First-principles data

GaInAsSb(11-20) surface (R3m) (8.8 Å slab) was studied in PBE, where its E_vac − E_CBM equals 4.01 eV.
The (100) surface of TiIrO4 (Cmmm) (6.4 Å film) was studied in LDA, where its D(E) averaged from about 0.2 eV below to about 0.2 eV above EF equals 0.480 states/eV per atom.
Within r²SCAN, a two-dimensional crystal of Bi5SbTe3Se6 is found to have a mean nearest-neighbour (NN) spacing of 2.907 Å, a z_max − z_min of the atomic positions of 7.430 Å, a cell length a of 4.221 Å, a b-axis lattice constant of 21.98 Å, a Te–neighbour distance averaged over the 3 closest atoms of 3.130 Å and a Se–neighbour distance averaged over the 3 closest atoms of 2.903 Å.
Cu2CdSnTe2S2 (Fmm2) was studied in HSE06 (remark: doubtful: it includes the strain energy of another functional's geometry), where its energy relative to the composition-weighted average of Cu2CdSnTe4 and Cu2CdSnS4 in their I-42m forms equals 48.36 meV/atom.
Within r²SCAN+SOC, vanadium at the Re position in cubic rhenium trioxide (Pm-3m) (1/8 substitution) (remark: doubtful: it includes the strain energy of another functional's geometry) is found to have a substitution energy E_sub of -1.54 eV.
Within PBE, a thin (010)-oriented layer of Fe2Co (roughly 8 Å in thickness, corresponding to a {110} face of the cubic parent) is found to have a work function φ of 4.88 eV.
Hf2CSi (Imm2) was studied in PBEsol, where its D(E) averaged from about 0.4 eV below to about 0.4 eV above EF equals 0.652 states/eV per atom.
Within PBEsol, thortveitite-type indium disilicate is found to have a cell length a of 6.634 Å, a b-axis lattice constant of 8.658 Å and a cell length c of 4.732 Å. When it is measured, a = 6.626, b = 8.604, c = 4.707 Å (single crystal, 300 K, single-crystal X-ray diffraction, on the paper's own axes).